{"formula": "Ni2Zr3CoSi3", "sg": "No. 156", "case": "-3% biaxial strain in the (0001) plane", "xc": "PBE", "remark": "doubtful", "longest distance from Si to its first shell of neighbours [Å]": 2.905}
{"formula": "Ni2PI", "sg": "Pmn21", "xc": "SevenNet-l3i5 (machine-learned potential)", "volume [Å³ per atom]": 18.2}
{"formula": "CuPt-ordered InP0.5As0.5", "case": "+2% biaxial strain in the (0001) plane", "xc": "PBE", "energy relative to the unstrained cell [meV/atom]": 7.494, "mean in-plane stress, positive in tension [GPa]": 2.125}
{"formula": "GaAlO3", "sg": "R3c", "xc": "LDA", "hole mass (harmonic mean over directions) [m_e]": 1.509}
{"formula": "ordered In0.5Ga0.5Te", "sg": "No. 23", "case": "+1% uniaxial strain along [100]", "xc": "PBE", "volume [Å³ per atom]": 31.1}
{"formula": "ordered W0.5Mo0.5Te2", "case": "sheet, +2% biaxial strain in its plane", "xc": "PBEsol", "mean distance to the nearest neighbour [Å]": 2.727, "height between the outermost atoms [Å]": 3.568, "shortest distance from W to its first shell of neighbours [Å]": 2.728, "longest distance from W to its first shell of neighbours [Å]": 2.731}
{"formula": "Sn3TiS4Se4", "sg": "No. 12", "case": "+3% biaxial strain in the (010) plane, other dimensions held", "xc": "PBEsol", "computed band gap [eV]": 0.00}
{"formula": "SnPbSTe", "sg": "No. 59", "case": "+2.4% uniaxial strain along [001]", "xc": "r2SCAN", "volume [Å³ per atom]": 29.9}
{"formula": "ordered Hf0.5Zr0.5O2", "sg": "No. 113", "xc": "PBE", "static dielectric constant": 34.4, "experiment": "Hf0.5Zr0.5O2 (orthorhombic Pca2_1 (ferroelectric), Pca21): static permittivity = 32 (film, 10 nm, 300 K, capacitance-electric field measurement)"}
{"formula": "Te3MoO12", "sg": "R-3", "case": "-0.5% biaxial strain in the (0001) plane", "xc": "HSE06@PBE", "computed smallest direct gap [eV]": 3.303}
{"formula": "stannite CdCu2GeSe4", "sg": "No. 121", "case": "-2.4% biaxial strain in the (001) plane", "xc": "r2SCAN", "lattice constant a [Å]": 5.638, "lattice constant c [Å]": 11.44, "density [g/cm³]": 5.736, "mean distance to the nearest neighbour [Å]": 2.427, "shortest distance from Ge to its first shell of neighbours [Å]": 2.400, "longest distance from Ge to its first shell of neighbours [Å]": 2.400, "experiment": "unstrained CdCu2GeSe4 (stannite, I-42m): a = 5.749, c = 11.056 Å (300 K), density = 5.707 g/cm³ (300 K, X-ray)"}
{"formula": "PtSn2ZrS8", "sg": "No. 12", "xc": "HSEsol", "computed band gap [eV]": 1.51}
{"formula": "Sn3PbSr2O9", "sg": "No. 123", "case": "at 4 GPa", "xc": "LAK", "computed smallest direct gap [eV]": 3.458}
{"formula": "Sc5InN6", "sg": "P2/m", "case": "-2% uniaxial strain along [010]", "xc": "r2SCAN", "lowest optical phonon at the zone centre (negative if imaginary) [cm⁻¹]": 133.8}
{"formula": "Fe6CoPd5", "sg": "P4/mmm", "xc": "PBE", "magnetic moment [μB per atom]": 1.70}
{"formula": "TaHf6B7", "sg": "No. 12", "xc": "RPBE", "remark": "doubtful: it includes the strain energy of another functional's geometry", "formation energy [eV per atom]": -0.45}